Calculated properties

r2SCAN+rVV10 run on K2Ge2Se5 [C2/c] finished: volume = 30 Å³ per atom [experimental value: K2Ge2Se5 (P21/m): volume = 32.08 Å³/atom (diffraction)]
r2SCAN run on double perovskite Sr2SmTaO6 finished: volume = 15 Å³ per atom
HSE06 run on CsTa(BO3)2 [R-3m] finished: electronic permittivity = 2.98, lowest optical vibration at Γ = 51 cm⁻¹, highest vibration at Γ, with the longitudinal shift = 1441 cm⁻¹
r2SCAN+rVV10 run on Pt3Au4Sn7 [R-3m] finished: formation energy = -0.3 eV per atom